crystal, symmetry, method, "volume by a learned potential, on a structure that it relaxed and DFT didn't [Å³ per atom]", "formation energy by a learned potential, on a structure that it relaxed and DFT didn't [eV per atom]", "energy above rivals by a learned potential, on a structure that it relaxed and DFT didn't [meV per atom]", experiment
B2O3, P32, "a learned potential, on a structure that the potential relaxed and DFT didn't", 12.41, -2.647, 40, "B2O3 (P3121): volume 9.05 Å³/atom (diffraction); B2O3 (hexagonal, P3121): formation enthalpy -1272.8 kJ/mol (298 K)"